{"compound": "MgZn4S5", "space_group": "R3m", "system": "under biaxial strain of -1.5% in the (0001) plane", "method": "PBE", "V/N [Å³ per atom]": 20}
{"compound": "Li2LuInO4", "space_group": "I-4m2", "method": "PBE", "V/N [Å³ per atom]": 12}
{"compound": "GaSb-I", "system": "under biaxial strain of +2% in the (001) plane", "method": "PBEsol", "V/N [Å³ per atom]": 29}
{"compound": "La2ScAlO6", "space_group": "P4/mmm", "system": "at a pressure of 4 GPa", "method": "CHGNet 0.3.0 (machine-learned potential)", "V/N [Å³ per atom]": 12}
{"compound": "B2PAs", "space_group": "P-4m2", "method": "PBEsol+D3(BJ)", "V/N [Å³ per atom]": 12}
{"compound": "AgBC", "space_group": "P63/mmc", "method": "BLYP", "remark": "doubtful: it relaxed to a cell whose proportions differ from the given one's by over 8%", "V/N [Å³ per atom]": 12}
{"compound": "LaScO3", "space_group": "R-3c", "method": "r2SCAN", "V/N [Å³ per atom]": 13, "expt.": "LaScO3 (Pnma): volume = 13.31 Å³/atom (diffraction)"}
{"compound": "wurtzite GaN", "space_group": "P63mc", "method": "PET-OMAD-S (machine-learned potential)", "V/N [Å³ per atom]": 11, "expt.": "volume = 11.52 Å³/atom (diffraction)"}
{"compound": "Ca2SeTe", "space_group": "R-3m", "system": "under biaxial strain of -2% in the (10-10) plane", "method": "PET-OMAD-S (machine-learned potential)", "V/N [Å³ per atom]": 27}
{"compound": "NbAg", "space_group": "P63/mmc", "method": "MACE-MPA-0 (machine-learned potential)", "V/N [Å³ per atom]": 21}
{"compound": "rock-salt SnSe", "space_group": "Fm-3m", "method": "WC", "V/N [Å³ per atom]": 26, "expt.": "volume = 27.27 Å³/atom (diffraction)"}
{"compound": "SrSi2", "space_group": "P4132", "method": "r2SCAN", "V/N [Å³ per atom]": 23, "expt.": "volume = 23.26 Å³/atom (diffraction)"}
{"compound": "rock-salt CdTe", "space_group": "Fm-3m", "method": "PBEsol", "remark": "doubtful", "V/N [Å³ per atom]": 27, "expt.": "CdTe (F-43m): volume = 34.01 Å³/atom (diffraction)"}
{"compound": "rock-salt GaTe", "space_group": "Fm-3m", "method": "LDA", "V/N [Å³ per atom]": 24, "expt.": "GaTe (C2/m): volume = 29.94 Å³/atom (diffraction)"}
{"compound": "WMo3Te8", "space_group": "Pmm2", "system": "uniaxial strain ε = -2% along [001]", "method": "rev-vdW-DF2", "V/N [Å³ per atom]": 25}
{"compound": "PbCaTi2O6", "space_group": "Pmm2", "method": "PBE", "V/N [Å³ per atom]": 14}
{"compound": "LiSbO2", "space_group": "P3m1", "method": "LDA", "V/N [Å³ per atom]": 14}
{"compound": "Cu2CoGa", "space_group": "Fm-3m", "method": "MACE-MPA-0 (machine-learned potential)", "V/N [Å³ per atom]": 12}
{"compound": "Sn3Si5Ge8", "space_group": "Cm", "system": "ordering with Cm symmetry, 29% of pairs unlike", "method": "PBE", "V/N [Å³ per atom]": 25}
{"compound": "Cu3PSb", "space_group": "P-6m2", "system": "at a pressure of 10 GPa", "method": "PET-OMat-S (machine-learned potential)", "V/N [Å³ per atom]": 17}
{"compound": "Hf2Pt3S2Se8", "space_group": "P-3m1", "method": "PBE+D3(BJ)", "V/N [Å³ per atom]": 22}
{"compound": "BaSrTi2O6", "space_group": "Amm2", "system": "uniaxial strain ε = -1.5% along [010]", "method": "PET-OMAD-S (machine-learned potential)", "V/N [Å³ per atom]": 12}
{"compound": "CdHg2Se3", "space_group": "Cm", "method": "PBEsol", "V/N [Å³ per atom]": 29}
{"compound": "GaAlPSb", "space_group": "R3m", "system": "+1.5% biaxial strain in the (10-10) plane", "method": "PBEsol", "V/N [Å³ per atom]": 25}
{"compound": "MgCdGe2O6", "space_group": "R3", "method": "PBE", "V/N [Å³ per atom]": 11}
{"compound": "NaLiTa2Se6", "space_group": "R3", "method": "LDA", "V/N [Å³ per atom]": 22}
{"compound": "Cd4SSe2Te", "space_group": "Pm", "system": "under biaxial strain of +1% in the (001) plane", "method": "LDA", "V/N [Å³ per atom]": 28}
{"compound": "CuSbF4", "space_group": "Cmmm", "system": "at a pressure of 6 GPa", "method": "PBEsol", "V/N [Å³ per atom]": 14}
{"compound": "TaWMoP3", "space_group": "P-6m2", "system": "ordering with P-6m2 symmetry, 14% of pairs unlike", "method": "r2SCAN", "V/N [Å³ per atom]": 15}
{"compound": "Sc2In2AlGaN6", "space_group": "Pm", "system": "under biaxial strain of -1% in the (010) plane", "method": "PET-MAD-S 1.6 (machine-learned potential)", "V/N [Å³ per atom]": 11}
{"compound": "CoNi3Si8", "space_group": "Pmmm", "system": "under biaxial strain of +2% in the (001) plane", "method": "PBE", "V/N [Å³ per atom]": 14}
{"compound": "TiW4", "space_group": "Fmmm", "system": "-0.8% biaxial strain in the (001) plane", "method": "PBE", "V/N [Å³ per atom]": 16}